Calculated properties

formula & symmetry & case & theory & theoretical E$_g$ [eV] & experiment \\
\hline
SnPb$_2$S$_3$ & P$\bar{3}$m1 & - & r2SCAN & 0.29 & - \\
AlGaN$_2$ & Cm & +0.5% uniaxial deformation along [010] & HSE06@PBE & 4.28 & - \\
cubic perovskite PbSnO3 & Pm-3m & - & GW (G0W0@PBE) & 2.74 & PbSnO3 (Fd-3m): band gap = 2.8 eV (powder, UV-vis diffuse reflectance) \\
ZrHfO$_4$ & Cmmm & +2.25% [100]/[010] shear strain & mBJ & 4.55 & - \\
TiSeTe & - & sheet & rVV10 & 0.00 & - \\
ZnCdTe$_2$ & P3m1 & - & r²SCAN0 & 2.49 & - \\
SnTe & - & sheet & LDA & 0.66 & - \\
WGeSi & I4mm & - & PW91 & 0.00 & - \\
Al$_3$In$_2$As$_5$ & R3m & biaxially strained by -4.5% in the (0001) plane, cell otherwise fixed & revPBE+D3(BJ) & 0.85 & - \\
GeBi$_2$SeTe$_3$ & - & nanosheet & PBE0@PBE & 1.86 & - \\
ScBiO$_3$ & R3m & - & TPSS & 2.91 & - \\
W$_2$ZnCdO$_8$ & P2 & +4.5% [001]/[010] shear strain & PBEsol & 2.87 & - \\
BeTe$_2$ & Pa$\bar{3}$ & - & PBEsol0 & 1.05 & - \\
CuZnO$_2$ & P4mm & - & rev-vdW-DF2 & 0.00 & - \\
HfO$_2$ & C2/m & biaxially strained by +1.6% in the (100) plane, cell otherwise fixed & HSE06@PBE & 6.61 & HfO2 (phase not stated): band gap = 5.6 eV (approximate, gate dielectric) \\
cubic fluorite SnO$_2$ & - & - & revPBE & 0.00 & SnO2 (P42/mnm): band gap = 3.5 eV (n-type electrode) \\